Sb5O7I (space group P2_1/c) by revPBE+D3 => E_form -1.15 eV/atom
barium gold germanide (Ba4Au3Ge20) (space group Pm-3n) by revTPSS => E_form -0.36 eV/atom
beta-UO3 (space group P2_1) by HSE06, corrected for spin-orbit coupling => calculated direct gap Eg^dir 2.93 eV [lab value: band gap 2.17 eV (experimental value quoted from Idriss)]
ThOTe (space group P4/nmm) by MS2 => E_form -2.68 eV/atom
tetragonal BaMoO4 by HSEsol => calculated direct gap Eg^dir 5.73 eV [lab value: optical gap 4.3 eV (scheelite, powder, solid-state synthesis at 900 C, crystallite size 154 nm, UV-Vis absorption)]
antifluorite Li2Se by HSE06 => a-axis length 5.984 Å [lab value: a = 6.01 Å (cF12)]
double perovskite Ba2NiWO6 by PBEsol => longitudinal sound velocity 5.56 km s⁻¹, shear-wave speed 3.05 km s⁻¹, Debye temp. 432 K
terbium nitride (TbN) (space group Fm-3m) by revTPSS => volume 14.9 Å^3/atom [lab value: volume 15.01 Å³/atom (diffraction)]
barium neodymium zinc oxide (BaNd2ZnO5) (space group I4/mcm) by PBE+D3 => volume 14.7 Å^3/atom [lab value: volume 14.72 Å³/atom (diffraction)]
orthorhombic CrAs by AM05 (remark: in its own antiferromagnetic order) => total magnetic moment per atom 0.00 μ_B/atom [lab value: CrAs (zincblende, F-43m): saturation moment per atom 1.5 μB (film, 300 K, epitaxial on GaAs(001), field in plane, SQUID magnetometry)]
blue bronze K3Mo10O30 by r²SCAN => a-axis length 18.465 Å, lattice constant b 7.533 Å, unit cell dimension c 10.001 Å, lattice angle β 118.60 degrees
skutterudite CeOs4P12 by PBE+D3 => bulk elastic modulus 191 GPa [lab value: bulk modulus 150 GPa (filled skutterudite, LaFe4P12 type, x-ray diffraction)]
orthorhombic SrPbO3 (space group Pnma) by HSE06+D3 => calculated direct gap Eg^dir 1.56 eV [lab value: band gap 1.76 eV (optical)]
1T-ZrS2 by RPBE (remark: it relaxed far from the starting structure; without LO-TO splitting) => ω_max(Γ) 317 cm-1 [lab value: highest zone-centre phonon 335 cm⁻¹ (Raman at room temperature)]
L21 Cu2NiSn by revPBE => E_form 0.06 eV/atom [lab value: Cu2NiSn (alloy, Fm-3m): formation enthalpy -56.39 kJ/mol (298 K, tin solution drop calorimetry)]
lithium molybdenum oxide (Li2MoO4) (space group R-3) by HSE06 => optical permittivity ε_opt 2.66
Cr3C2 (space group Pnma) by r²SCAN => local spin moment on Cr 1.64 μ_B, local spin moment on C 0.08 μ_B
rock salt NaF by RPBE => second-order elastic constant C33 71.6 GPa, second-order elastic constant C44 25.6 GPa, second-order elastic constant C66 25.6 GPa [lab value: C44 28.22 GPa]
CdI2-type CoBr2 by HSEsol => static relative permittivity 5.7
PrFe4P12 (space group Im-3) by r2SCAN+D4 (remark: 4f moments left out) => total magnetic moment per atom 0.00 μ_B/atom
Zn2Te3O8 (space group C2/c) by r2SCAN0 => static relative permittivity 15.3 [lab value: static permittivity 16.2 (ceramic, at 4.9 GHz)]
WOF4 (space group P-1) by HSE06 (remark: it relaxed far from the starting structure) => a-axis length 5.820 Å, lattice constant b 9.188 Å, unit cell dimension c 9.274 Å, unit cell angle ∠(b, c) 110.17 degrees, lattice angle β 91.10 degrees, unit cell angle ∠(a, b) 90.90 degrees
RbY(TeO3)2 (space group Pnma) by LAK => E_form -2.10 eV/atom
Na3VB6O13 (space group P2_12_12_1), at the r²SCAN equilibrium geometry by PBE0 (remark: it relaxed far from the starting structure) => calculated direct gap Eg^dir 5.95 eV